1. monoclinic ordered Mo₀.₂₅W₀.₇₅Si₂ (space group #12): PBE volume per atom 13.7 Å3/atom
2. orthorhombic Ti₂HfPb₃O₉ (space group #65), at a pressure of 4 GPa: BLYP volume per atom 13.3 Å3/atom
3. tetragonal TaTiSr₂O₆ (space group #123), -0.75% biaxial strain parallel to (001): PBEsol volume per atom 12.4 Å3/atom
4. tetragonal NbZrO₄ (space group #123): PBE volume per atom 10.8 Å3/atom
5. altaite (lead telluride): LDA volume per atom 32.1 Å3/atom; vs experiment: volume = 33.61 Å³/atom (298 K, diffraction)
6. AgSbTe2 (space group R-3m): PBE volume per atom 28.6 Å3/atom; vs experiment: AgSbTe2 (P4/mmm): volume = 27.91 Å³/atom (293 K, diffraction)
7. monoclinic GeTi₃O₈ (space group #12): PBEsol volume per atom 10.1 Å3/atom
8. monoclinic GaInSe₃ (space group #12): r2SCAN volume per atom 25.0 Å3/atom
9. orthorhombic Sn₈CoLu₄ (space group #25), +1% biaxial strain parallel to (001): PBEsol volume per atom 23.4 Å3/atom
10. hexagonal Cd₂MgSe₃ (space group #186): r2SCAN volume per atom 28.0 Å3/atom
11. monoclinic Co₂FeCrN₄ (space group #8): MACE-MPA-0 (machine-learned potential) volume per atom 9.5 Å3/atom
12. hexagonal GaBNP (space group #187), -1.2% biaxial strain parallel to (0001): RPBE+D3 volume per atom 15.1 Å3/atom